At the hybrid DFT (HSE06) level, FeInO4 (space group I41md) (on the lattice of FeAlO4) shows a calculated bandgap of 1.59 eV.
At the PBEsol0 level, strontium orthostannate (space group #138) (uniaxial [001] strain of -1%) shows a calculated bandgap of 5.28 eV. Measurements on unstrained Sr2SnO4 (Cmce) find an optical gap of 4.6 eV (roughly, at an unstated temperature, by optical absorption).
At the hybrid DFT (HSE06) level, CrAu₃ (space group #221) (spin-parallel state) shows a calculated bandgap of 0.00 eV.
At the hybrid DFT (HSE06) level, FeNiF₆ (space group #148) (fixed FePdF₆ cell) (remark: doubtful: the run may have ended in a false, metastable or unconverged electronic or spin state) shows a calculated bandgap of 0.00 eV.
At the DFT-LDA level, Sc₂Ti₃N₄ (space group #164) (fixed Sc₂Zr₃N₄ cell) shows a calculated bandgap of 0.00 eV.
At the DFT (r2SCAN) level, La₂PtAs₂ (space group #194) (+1.5% (0001) biaxial strain) shows a calculated bandgap of 0.00 eV.
According to hybrid DFT (HSE06), AlBiS (space group #36) has a calculated bandgap of 0.00 eV.
At the SCAN0 level, In6TeSe2S3 (space group P3m1) shows a calculated bandgap of 1.50 eV.
At the hybrid DFT (HSE06) level, SnS2 (space group Fd-3m) (at 1 GPa) shows a calculated bandgap of 2.13 eV. In experiments on SnS2 (2H polytype, hexagonal layered, P-3m1) at ambient pressure, the band gap is 2.25 eV (single crystal, 300 K, FTIR optical absorption).
At the r2SCAN+rVV10+SOC level, ZrHfSe2Te2 (space group P2/m) shows a calculated bandgap of 0.00 eV.
At the SOGGA11 level, lithium orthovanadate (space group #13) shows a calculated bandgap of 2.45 eV. Experimentally, Li3VO4 (Pmn21) has an optical gap of 3.87 eV (single crystal, UV-visible transmission edge).
At the HSE06+D3 level, As4SO7 (space group P-1) shows a calculated bandgap of 4.31 eV.
At the RS-DDH level, ScIn₃N₄ (space group #215) shows a calculated bandgap of 2.01 eV.
According to hybrid DFT (HSE06), cesium bismuth telluride (space group #12) (+2% (100) biaxial strain) has a calculated bandgap of 0.83 eV. Experiment gives unstrained CsBi4Te6 (C2/m) a band gap of 0.1 eV (powder, 295 K, infrared diffuse reflectance).
According to DD-r2SCANH, phenacite-type germanium nitride (+2.4% [11̄00]/[112̄0] shear strain) has a calculated bandgap of 4.36 eV.
At the rMS-RPBEl level, UO3 (space group P212121) shows a calculated bandgap of 2.17 eV. Measurements on UO3 (phase not stated) find a band gap of 2.3 eV.